Crystal	Space group	System	experiment	Functional	Remark	Result
ordered Zn0.5Cd0.5SiO3	Cm	-0.75% (010) biaxial strain	-	PBEsol	-	strain energy per atom 1.563 meV per atom; average in-plane normal stress (+ tensile, − compressive) -3.126 GPa
Pb2RuTaO6	Pmm2	-	-	HSE03	-	net spin moment 0.10 μB/atom
Zn2HgS2Se	Cm	-	-	LDA	-	hole conductivity effective mass (directional harmonic mean) 0.190 m_e; VRH shear modulus G 27.42 GPa; VRH Young's modulus 73.29 GPa; Poisson's ratio (Voigt–Reuss–Hill average) 0.337; polycrystalline longitudinal sound velocity 4.252 km/s
HfVN2	P-6m2	(0001) biaxial strain, ε_∥ = +2.4%, ε_⊥ = 0	-	PET-OMat-S (machine-learned potential)	-	strain energy per atom 20.45 meV per atom; average in-plane normal stress (+ tensile, − compressive) 13.16 GPa
GaPO4	I-4	-	GaPO4 (P3121): volume = 12.60 Å³/atom (173 K, diffraction)	r2SCAN	-	cell volume per atom 14.9 Å3/atom
YAl7N8	P4/mmm	-	-	PET-OMat-S (machine-learned potential)	-	cell volume per atom 9.5 Å3/atom
ordered Hf0.5Zr0.5O2	P-4m2	+1.6% (001) biaxial strain	-	PBE	-	cell volume per atom 11.6 Å3/atom
CuPt-ordered In0.5Ga0.5P	-	pressurized to 1.5 GPa	In0.5Ga0.5P (CuPt-ordered, R3m) at ambient pressure: band gap = 1.85 eV (298 K, ordered alloy, smallest gap observed)	HSE06@PBE	-	theoretical VBM–CBM gap 1.56 eV
ordered In0.5Sc0.5N	I-42d	-	-	PBEsol	-	formation enthalpy -0.86 eV per atom
Rb2ZnV2O7	Cc	-	-	PBE+U	-	cell volume per atom 21.1 Å3/atom
NaSrIn3P4	P-43m	-	-	PBE	-	cell volume per atom 28.2 Å3/atom
LiVP3O10H	C2	-	-	revPBE	-	net spin moment 0.12 μB/atom
cryolite-type Na3ScCl6	-	-0.8% (001) biaxial strain	-	PBE	-	theoretical lowest direct bandgap 4.053 eV
cinnabar-type HgSe	P3_221	-	HgSe (F-43m): highest zone-centre phonon = 133 cm⁻¹ (90 K, Raman scattering)	LDA	without LO-TO splitting	highest phonon wavenumber at q = 0 (without LO–TO splitting) 198 cm⁻¹
NiZnTi2O6	R3	-	-	rigid-ion Morse (force field)	-	single-crystal elastic constant C44 54.10 GPa; Poisson's ratio (Voigt–Reuss–Hill average) 0.300; polycrystalline longitudinal sound velocity 7.380 km/s; S-wave velocity of the polycrystalline material 3.942 km/s; Debye temperature Θ_D from the average sound velocity 601.0 K
In2GaAlN4	I-4	+3% biaxial strain in the (001) plane	-	SevenNet-0+D3(BJ) (machine-learned potential)	-	cell volume per atom 13.4 Å3/atom